SevenNet-0 (machine-learned potential) run on W4VRu (space group P4/mmm, tetragonal) finished: elastic constant C44 = 32.36 GPa, Poisson's ratio (Hill average) = 0.450, longitudinal speed of sound in a polycrystal = 4.688 km/s, transverse speed of sound in a polycrystal = 1.417 km/s, elastic Debye temperature = 192.9 K
SevenNet-0 (machine-learned potential) run on Pd2AuIn3 (space group P-3m1, trigonal) finished: elastic constant C44 = 7.85 GPa, Poisson's ratio (Hill average) = 0.469, longitudinal speed of sound in a polycrystal = 3.216 km/s, transverse speed of sound in a polycrystal = 0.776 km/s, elastic Debye temperature = 98.89 K
DFT-PBEsol run on CdHg3STe3 (space group R3m, rhombohedral) finished: elastic constant C44 = 9.94 GPa, Poisson's ratio (Hill average) = 0.369, longitudinal speed of sound in a polycrystal = 2.877 km/s, transverse speed of sound in a polycrystal = 1.312 km/s, elastic Debye temperature = 138.6 K
DFT-PBEsol run on La3AuGa2 (space group P4/mmm, tetragonal) finished: elastic constant C44 = 29.66 GPa, Drude plasma energy (mean over directions) = 3.862 eV, Drude plasma energy (in the basal plane) = 3.639 eV, Drude plasma energy (along c) = 4.273 eV, resistivity times mean free path, ρλ (mean over directions) = 15.19 10⁻¹⁶ Ω m², resistivity times mean free path, ρλ (in the basal plane) = 18.09 10⁻¹⁶ Ω m²
PET-OMat-S (machine-learned potential) run on Sc3Zr (space group P4/mmm) finished: elastic constant C44 = 31.65 GPa, Poisson's ratio (Hill average) = 0.325, longitudinal speed of sound in a polycrystal = 4.729 km/s, transverse speed of sound in a polycrystal = 2.408 km/s, elastic Debye temperature = 278.0 K
PET-OMAD-S (machine-learned potential) run on CuInCl4 (space group I-4, tetragonal) finished: elastic constant C44 = 7.98 GPa, Poisson's ratio (Hill average) = 0.132, longitudinal speed of sound in a polycrystal = 1.873 km/s, transverse speed of sound in a polycrystal = 1.220 km/s, elastic Debye temperature = 132.0 K
MACE-MPA-0 (machine-learned potential) run on FeCo4Al3 (space group P4/mmm) finished: elastic constant C44 = 139.2 GPa, Poisson's ratio (Hill average) = 0.249, longitudinal speed of sound in a polycrystal = 7.155 km/s, transverse speed of sound in a polycrystal = 4.138 km/s, elastic Debye temperature = 603.3 K
PET-OMat-S (machine-learned potential) run on In4Al3As2Bi5 (space group R3m, rhombohedral) finished: elastic constant C44 = 16.05 GPa, Poisson's ratio (Hill average) = 0.296, longitudinal speed of sound in a polycrystal = 3.157 km/s, transverse speed of sound in a polycrystal = 1.698 km/s, elastic Debye temperature = 173.9 K
DFT (LDA) run on ScPdP (space group F-43m) finished: elastic constant C44 = 66.99 GPa, Poisson's ratio (Hill average) = 0.350, longitudinal speed of sound in a polycrystal = 5.832 km/s, transverse speed of sound in a polycrystal = 2.801 km/s, elastic Debye temperature = 365.3 K
PET-OMat-S (machine-learned potential) run on NbRu2RhAl2 (space group P4mm) finished: elastic constant C44 = 90.62 GPa, Poisson's ratio (Hill average) = 0.313, longitudinal speed of sound in a polycrystal = 5.995 km/s, transverse speed of sound in a polycrystal = 3.126 km/s, elastic Debye temperature = 426.9 K
EAM (force field) run on Ti2W5 (space group R-3m, rhombohedral) finished: elastic constant C44 = 101.3 GPa, Poisson's ratio (Hill average) = 0.281, longitudinal speed of sound in a polycrystal = 5.031 km/s, transverse speed of sound in a polycrystal = 2.778 km/s, elastic Debye temperature = 362.4 K
PET-OMAD-S (machine-learned potential) run on CaMg2Sb2 (space group P-3m1), at 8 GPa finished: elastic constant C44 = 43.82 GPa, Poisson's ratio (Hill average) = 0.292, longitudinal speed of sound in a polycrystal = 5.108 km/s, transverse speed of sound in a polycrystal = 2.768 km/s, elastic Debye temperature = 319.2 K; vs experiment: CaMg2Sb2 (P-3m1) at ambient pressure: longitudinal speed of sound 4.33 km/s (polycrystal), transverse speed of sound 2.716 km/s (polycrystal)
PET-OMat-S (machine-learned potential) run on Cs2LiIrBr6 (space group P-3m1, trigonal) finished: elastic constant C44 = 1.23 GPa, Poisson's ratio (Hill average) = 0.288
MACE-MPA-0 (machine-learned potential) run on ScYInGa (space group P4mm, tetragonal) finished: elastic constant C44 = 33.70 GPa, Poisson's ratio (Hill average) = 0.374, longitudinal speed of sound in a polycrystal = 3.797 km/s, transverse speed of sound in a polycrystal = 1.705 km/s, elastic Debye temperature = 201.0 K
MACE-MPA-0 (machine-learned potential) run on SrPdRuGe2 (space group I-4m2, tetragonal) finished: elastic constant C44 = 43.78 GPa, Poisson's ratio (Hill average) = 0.278, longitudinal speed of sound in a polycrystal = 4.093 km/s, transverse speed of sound in a polycrystal = 2.268 km/s, elastic Debye temperature = 277.6 K
MACE-MPA-0 (machine-learned potential) run on Y3Co2Zn (space group P4/mmm, tetragonal) finished: elastic constant C44 = 35.34 GPa, Poisson's ratio (Hill average) = 0.290, longitudinal speed of sound in a polycrystal = 4.569 km/s, transverse speed of sound in a polycrystal = 2.484 km/s, elastic Debye temperature = 302.9 K